r2SCAN gives WPt (space group Pmma) (-2% biaxial strain in the (100) plane) a distance from Pt to its farthest first-shell neighbor of 2.790 Å and a perpendicular strain ε⊥ along the (100) normal of 1.161 %.

r2SCAN predicts that α-Sr2VO4 (space group I4/mmm) (-1.5% biaxial strain in the (110) plane) has a magnetic moment per atom of 0.14 μB per atom.

LDA predicts that GeO2 (space group I-4m2) (+1% biaxial strain in the (100) plane) has a calculated lowest direct band-gap energy E_dir of 4.112 eV. When unstrained GeO2 (rutile, P42/mnm) is measured, the band gap is 4.68 eV (10 K, optical absorption).

r²SCAN+rVV10 predicts that Pt2GeSi (space group P2_1/m) has a mean atomic volume of 15.6 A^3/atom.

PBE predicts that Ca4PdO6 (space group R-3c) (-3.6% biaxial strain in the (0001) plane) has an average electron effective mass of 1.68 m0.

SevenNet-l3i5 (machine-learned potential) gives FeCoNi2 (space group F-43m) a lowest optical phonon frequency at Γ (imaginary shown as negative) of 144.0 cm^-1.

PET-OMAD-S (machine-learned potential) gives In2PSb (space group P-4m2) a lowest optical phonon frequency at Γ (imaginary shown as negative) of 35.81 cm^-1.

PBE gives LaBeSbO (space group P4/nmm) a mean atomic volume of 20.0 A^3/atom.

PBEsol predicts that ZrSiC2 (space group P63mc) has a mean atomic volume of 13.2 A^3/atom.

PBE gives Ta3CN2 (space group Amm2) (+2.4% uniaxial strain along [100]) a calculated VBM–CBM gap of 0.00 eV.

LDA gives Ti2SeS (space group Imm2) (-1.5% biaxial strain in the (100) plane) an average vF of 2.491 10⁵ m/s, an energy relative to the unstrained structure of 6.749 meV per atom and a mean biaxial stress (tension positive) of -4.815 GPa.

PET-OMat-S (machine-learned potential) predicts that CdZn2S2Te (space group P3m1) has a formation energy per atom of -0.58 eV per atom.